DFT results

Crystal	Symmetry	Case	Functional	Remark	Result	lab value
NaCa4Sb3 (sodium calcium antimonide)	I4/mcm	-	DFT (PBE)	-	density 3.70 g/cm³; cohesive energy 2.90 eV/atom; states at Fermi level 0.43 per eV per atom	-
SbBO3	Cc	-	r²SCAN+D4	-	calculated least direct gap 4.42 eV	-
Co2SnSe4 (cobalt tin selenide)	Pmn21	-	r2SCAN meta-GGA	-	volume 25.1 Å³ per atom	-
RbCuCl3	I4/mcm	-	r²SCAN+rVV10	-	density 3.60 g/cm³; energy above competing phases -26 meV/atom; cohesive energy 3.23 eV/atom	-
Rb3SrLa3Se7	R3m	-	r²SCAN+rVV10	-	density 4.67 g/cm³; energy above competing phases 31 meV/atom; cohesive energy 4.67 eV/atom	-
KMgInSb2 (potassium magnesium indium antimonide)	Pmc21	-	r²SCAN+rVV10	-	energy of formation -0.50 eV per atom	-
Zr-Ti-Ni compound Zr3TiNi12	P-6m2	-	r2SCAN meta-GGA	-	volume 12.5 Å³ per atom	-
LiSc(CO3)2	R-3	-	HSE06 hybrid DFT	-	net moment 0.00 μB per atom	-
LaTaN3 (lanthanum tantalum nitride)	Pbam	-	r2SCAN meta-GGA	-	calculated band gap 0.20 eV	-
Mn-Bi compound MnBi2	I4/mcm	-	r²SCAN+rVV10	the magnetic order is undecided	largest atomic moment 4.06 μB; magnetisation 0.00 T; size of the spin polarisation at Fermi level 0.0 %; lead of parallel spins over the best other order -3 meV per magnetic atom	-
TlMgCl3 (thallium magnesium chloride)	Pnma	-	r2SCAN meta-GGA	-	volume 24.6 Å³ per atom	-
Ta2CN	P63/mmc	-	r2SCAN meta-GGA	-	shear modulus 182 GPa; Young's modulus 461 GPa	-
GeSi2O6	I-42d	-	HSE06 hybrid DFT	-	calculated least direct gap 7.07 eV	-
PtBrCl	P-1	-	r²SCAN+rVV10	-	energy of formation -0.39 eV per atom	-
CsCoO2 (cesium cobalt oxide)	C2/c	transition: Néel	r²SCAN linear response	-	Curie-Weiss temperature by linear response -626 K; magnon bandwidth by linear response 124 meV; magnon speed by linear response 44.3 km/s	-
Ba2NiTaO6 (barium nickel tantalum oxide)	R-3m	-	r²SCAN+U	-	volume 14.0 Å³ per atom	-
NaSrTaS4 (sodium strontium tantalum sulfide)	I-4	-	r²SCANh	-	net moment 0.00 μB per atom	-
Pb5Mg2Te2I10	P-3m1	-	r²SCAN+rVV10	-	net moment 0.00 μB per atom	-
EuB2O3F2	P31m	-	PBE0	-	band gap by PBE0 5.78 eV	-
ZnCN2	I-4m2	-	r²SCAN+rVV10	-	energy of formation -0.16 eV per atom	-
NaCuFe2O4 (sodium copper iron oxide)	P21	-	r2SCAN meta-GGA	-	largest atomic moment 3.49 μB; magnetisation 0.00 T; lead of parallel spins over the best other order -357 meV per magnetic atom	-
RbScHf2O6 (rubidium scandium hafnium oxide)	P-3m1	-	G0W0 with spin-orbit coupling	-	calculated band gap 5.76 eV	-
InTaOBr4	C2	-	HSE06+D3	-	volume 26.1 Å³ per atom	-
Ca4Fe4O11	Pm	-	r2SCAN meta-GGA	-	net moment 0.00 μB per atom	-
(SO2)(SOF2)	P1	-	r²SCAN+D4	-	energy above competing phases 36 meV/atom	-
CaCu2O2	I41/amd	-	HSE06 hybrid DFT	-	calculated least direct gap 2.68 eV	-
ZrNiSi (zirconium nickel silicide)	Pnma	-	r2SCAN meta-GGA	-	shear modulus 108 GPa; Young's modulus 267 GPa	-
CuBe3AlSe5	P1	-	r²SCANh	-	calculated least direct gap 3.32 eV; density 4.52 g/cm³	-
NaBiS2 (sodium bismuth sulfide)	I41/amd	-	HSE06+D3	-	calculated band gap 1.14 eV	NaBiS2 (alloy, Fm-3m): band gap = 1.4 eV (nanostructure, optical absorption)
NiCo2O3 (nickel cobalt oxide)	P-3m1	-	r²SCAN+U	-	energy of formation -1.23 eV per atom	-
Ag3F14 (silver fluoride)	I4/m	-	DFT (PBE)	-	net moment 0.06 μB per atom	-
Hf-Ir-Pt compound Hf6IrPt2	I4/mmm	-	r2SCAN meta-GGA	-	volume 19.0 Å³ per atom	-